Crystal, Symmetry, Case, Theory, Result, experiment
tripotassium bismuthide, "Fm3̄m, cubic", at 2 GPa, PBEsol, unit cell dimension a 8.189 angstrom; density 3.947 g/cm^3; mean NN distance 3.546 angstrom; average distance from the K site to its 8 nearest neighbors 3.546 angstrom, K3Bi (P63/mmc) at ambient pressure: density = 2.98 g/cm³
In₃NPAs, "P3m1, trigonal", uniaxial strain ε = -1.5% along [0001], PBE, unit cell dimension a 4.059 angstrom; c-axis lattice parameter 9.910 angstrom; density 5.453 g/cm^3; mean NN distance 2.393 angstrom; min. N–1NN distance 2.166 angstrom; longest N–X distance (X = first-shell neighbor) 2.401 angstrom, -
YScAl₂O₆, "P2₁/c, monoclinic", -, PBEsol, unit cell dimension a 5.172 angstrom; b-axis length 5.197 angstrom; c-axis lattice parameter 9.747 angstrom; density 4.168 g/cm^3; mean NN distance 1.845 angstrom; cell angle beta (conventional cell) 120.3 °, -
Ru₂Ir₅Co₅, "P3m1, trigonal", -, PBEsol, unit cell dimension a 2.657 angstrom; c-axis lattice parameter 24.72 angstrom; density 16.02 g/cm^3; mean NN distance 2.526 angstrom; min. Co–1NN distance 2.427 angstrom; longest Co–X distance (X = first-shell neighbor) 2.657 angstrom, -
MgCoMn₄O₈, "F222, orthorhombic", -, PBE+U, unit cell dimension a 8.171 angstrom; b-axis length 8.237 angstrom; c-axis lattice parameter 9.401 angstrom, -
Sc₂Fe₅C₄, "Pbam, orthorhombic", -, PBE, unit cell dimension a 8.352 angstrom; b-axis length 8.780 angstrom; c-axis lattice parameter 2.867 angstrom, -
wolframite-type ScTaO4, P2/c, -, PBE, unit cell dimension a 4.833 angstrom; b-axis length 5.749 angstrom; c-axis lattice parameter 5.151 angstrom; density 6.730 g/cm^3; mean NN distance 1.969 angstrom; cell angle beta (conventional cell) 91.37 °, -
manganese dibromide, "C2/m, monoclinic", at 1.5 GPa, rev-vdW-DF2, unit cell dimension a 6.538 angstrom; b-axis length 3.776 angstrom; c-axis lattice parameter 6.005 angstrom; density 4.811 g/cm^3; mean NN distance 2.653 angstrom; min. Br–1NN distance 2.653 angstrom, "MnBr2 (P-3m1) at ambient pressure: density = 4.385 g/cm³ (298 K, specific gravity 25/4 C)"
wurtzite cadmium(II) sulfide, "P6₃mc, hexagonal", -, PBE, unit cell dimension a 4.203 angstrom; c-axis lattice parameter 6.840 angstrom; density 4.584 g/cm^3; mean NN distance 2.569 angstrom; min. S–1NN distance 2.569 angstrom; longest S–X distance (X = first-shell neighbor) 2.576 angstrom, "a = 4.134 Å (hexagonal wurtzite, powder X-ray diffraction), density = 4.87 g/cm³"
HfPtSe₂Te₂, "P2/m, monoclinic", at 1 GPa, r²SCAN+D3(BJ), unit cell dimension a 6.373 angstrom; b-axis length 3.824 angstrom; c-axis lattice parameter 6.720 angstrom; density 8.438 g/cm^3; mean NN distance 2.628 angstrom; min. Se–1NN distance 2.563 angstrom, -
TiSeTe, "P6̄m2, hexagonal", under biaxial strain of +1.5% in the (0001) plane, rev-vdW-DF2, unit cell dimension a 3.636 angstrom; c-axis lattice parameter 13.02 angstrom; density 5.667 g/cm^3; mean NN distance 2.697 angstrom; min. Ti–1NN distance 2.621 angstrom; longest Ti–X distance (X = first-shell neighbor) 2.772 angstrom, "unstrained TiSeTe (CdI2 type, P-3m1): density = 5.79 g/cm³ (X-ray diffraction)"
NiAg₂Hg, "C2/m, monoclinic", under biaxial strain of -0.8% in the (100) plane, PBE, unit cell dimension a 10.22 angstrom; b-axis length 2.960 angstrom; c-axis lattice parameter 4.702 angstrom; density 11.67 g/cm^3; mean NN distance 2.720 angstrom; min. Hg–1NN distance 2.778 angstrom, -